DFT results

Within rSCAN, Al6PAs4Sb [P3m1] is found to have a calculated smallest direct gap of 1.012 eV.
AgAcOTe [P4/nmm] was studied in GGA-PBEsol, where its calculated smallest direct gap equals 1.288 eV.
Ba2Cu2Cd2S5 (barium copper cadmium sulfide) [C2/m] (under uniaxial strain of +2% in the [001] direction) was studied in DD-RSH-CAM+SOC, where its calculated smallest direct gap equals 2.732 eV. In the lab, unstrained Ba2Cu2Cd2S5 (C2/m) shows a band gap of 2.21 eV (UV-vis diffuse reflectance).
zinc-blende GaSb [F-43m] (+4.5% shear strain between [110] and [001]) was studied in HSE, where its calculated smallest direct gap equals 0.606 eV, its strain energy per atom equals 8.433 meV/atom and its shear stress component equals 2.099 GPa. When unstrained GaSb (sphalerite, F-43m) is measured, the band gap is 0.72 eV.